Compound, Symmetry, Case, observed, Theory, Remark, Result
cadmium zinc platinum fluoride (CdZnPt2F12), "P-1, No. 2", -, -, SevenNet-0+D3(BJ) (machine-learned potential), -, bulk modulus B_0 36 GPa
cadmium zinc chloride (Cd2ZnCl6), "C2/m, No. 12", (010) plane strained biaxially by +0.8%, -, PBE+D3(BJ), -, E_strained − E_unstrained 0.288 meV per atom; mean in-plane stress σ_∥ (positive = tensile) 0.318 GPa
Ti4Ni3P8, P-4m2, -1.6% biaxial strain in the (001) plane, -, GGA-PBE, -, V/N 13.4 A^3/atom
B1 ZrN, -, pressure: 6 GPa, "ZrN (Fm-3m) at ambient pressure: density 7.37 g/cm³; ZrN (NaCl type, Fm-3m) at ambient pressure: a = 4.56 Å", GGA-PBEsol, -, lattice parameter a 4.512 Å; density ρ 7.609 g/cm³; average nearest-neighbor distance ⟨d_NN⟩ 2.256 Å; smallest first-neighbour distance of zirconium 2.256 Å; distance from Zr to its farthest first-shell neighbor 2.256 Å; volume strain ε_V -2.100 %
NbNBr, "Pmn21, No. 31", -, -, r²SCAN, -, DOS near E_F (about ±0.2 eV) 0.416 states/eV per atom
tin oxide (SnO), -, "2D form, in-plane ε_xx = ε_yy = -0.5%", -, HSE, -, computed energy gap 3.23 eV
hcp Ru, P63/mmc, -, -, DFT-LDA, -, lowest zone-centre optic mode frequency (negative when imaginary) 207.0 1/cm
scandium yttrium nitride (ScYN2), "P4/mmm, No. 123", -, -, GGA-PBEsol, -, V/N 12.8 A^3/atom
Fe-Co-Pd compound Fe2CoPd2, "I4mm, No. 107", -, -, PET-OMat-S (machine-learned potential), -, formation energy per atom -0.01 eV/atom
Ta5P6, P63/mcm, -, -, PET-OMat-S (machine-learned potential), -, formation energy per atom -0.55 eV/atom
ordered Sn0.5Si0.5O2, "P-421m, No. 113", -, -, HSE06@PBE, -, computed energy gap 3.59 eV
MnSe, P63/mmc, -, -, r²SCAN, not the ground state, DOS spin polarization near E_F 29.94 %; largest atomic spin magnetic moment 4.106 μB
In7P6As, Imm2, "-1.5% uniaxial strain along [001], other dimensions held", -, GGA-PBE, -, average nearest-neighbor distance ⟨d_NN⟩ 2.571 Å; smallest first-neighbour distance of phosphorus 2.562 Å; distance from P to its farthest first-shell neighbor 2.574 Å
scandium yttrium aluminum nitride (Sc4YAl2N7), "R3m, No. 160", -, -, GGA-PBE, -, lattice parameter a 3.161 Å; lattice parameter c 53.88 Å; density ρ 4.495 g/cm³; average nearest-neighbor distance ⟨d_NN⟩ 2.211 Å; smallest first-neighbour distance of aluminum 2.145 Å; distance from Al to its farthest first-shell neighbor 2.148 Å
MoGeNi, "I4mm, No. 107", constrained to the MoGeSi lattice, -, optB86b-vdW, -, DOS near E_F (about ±0.2 eV) 1.098 states/eV per atom; average electron speed at the Fermi level 2.847 10⁵ m/s
NaLuO2, I41/amd, -, -, HSE06@PBE, -, computed energy gap 5.88 eV
strontium zirconium ruthenium oxide (Sr2ZrRuO6), "I4/m, No. 87", +1.2% [100] uniaxial strain, -, AM05, -, magnetic moment 0.20 μB/atom
VGeSi, "Fdd2, No. 43", -, -, DFT-LDA, -, DOS near E_F (about ±0.2 eV) 0.596 states/eV per atom
GeSi3C3Sn, "P3m1, No. 156", -, -, PBE+D3(BJ), -, formation energy per atom 0.34 eV/atom
SnSi5C6, Pm, -0.75% biaxial strain in the (001) plane, -, GGA-PBEsol, doubtful, directionally averaged hole effective mass (harmonic mean) 0.569 m_0
Ba4HfSnNb2O12, "P4/mmm, No. 123", -, -, MACE-MPA-0 (machine-learned potential), -, bulk modulus B_0 140 GPa
sodium manganese vanadium fluoride (NaMnVF6), "P42nm, No. 102", (001) plane strained biaxially by +1%, -, GGA-PBEsol, -, magnetic moment 0.78 μB/atom
aluminum hydride (AlH3), "R-3c, No. 167", pressure: 1.5 GPa, -, r²SCAN, -, lowest zone-centre optic mode frequency (negative when imaginary) 329.7 1/cm
WTaCN, "Pm, No. 6", (001) plane strained biaxially by +1.5%, -, r²SCAN, -, lattice parameter a 5.139 Å; b-axis length 2.969 Å; lattice parameter c 11.47 Å; density ρ 14.84 g/cm³; average nearest-neighbor distance ⟨d_NN⟩ 2.197 Å; smallest first-neighbour distance of tungsten 2.155 Å
LiPt6Zn, P4/mmm, -, -, revPBE, doubtful: it includes the strain energy of another functional's geometry, formation energy per atom -0.33 eV/atom
M'-YTaO4, "P2/c, No. 13", Pc before optimization, "optical gap 5.1 eV (at an unstated temperature, from absorption and luminescence, on a powder)", DFT-LDA, -, computed energy gap 3.82 eV
Si3GeN4SeO, "P1, No. 1", -, -, GGA-PBEsol, -, formation energy per atom -1.09 eV/atom
clinoenstatite-type MgGeO3, -, pressure: 4.5 GPa, -, TPSS, -, directionally averaged hole effective mass (harmonic mean) 2.012 m_0
gallium sulfide (GaS), "R-3m, No. 166", -, GaS (P63/mmc): volume 21.57 Å³/atom (diffraction), SevenNet-0+D3(BJ) (machine-learned potential), -, V/N 21.7 A^3/atom
indium gallium copper oxide (InGaCuO4), "R3m, No. 160", -, -, GGA-PBE, -, density ρ 6.135 g/cm³; average nearest-neighbor distance ⟨d_NN⟩ 1.998 Å; lattice parameter a 3.430 Å; lattice parameter c 24.87 Å; mean distance d_avg of the 4 nearest atoms from the Cu site 2.002 Å
hafnium platinum sulfide (HfPtS4), "P2/m, No. 10", (100) plane strained biaxially by +1.6%, -, PBE+D3(BJ), -, V/N 20.1 A^3/atom
tantalum niobium titanium nitride (TaNbTiN3), "P-62c, No. 190", -, -, GGA-PBE, -, DOS near E_F (about ±0.4 eV) 0.256 states/eV per atom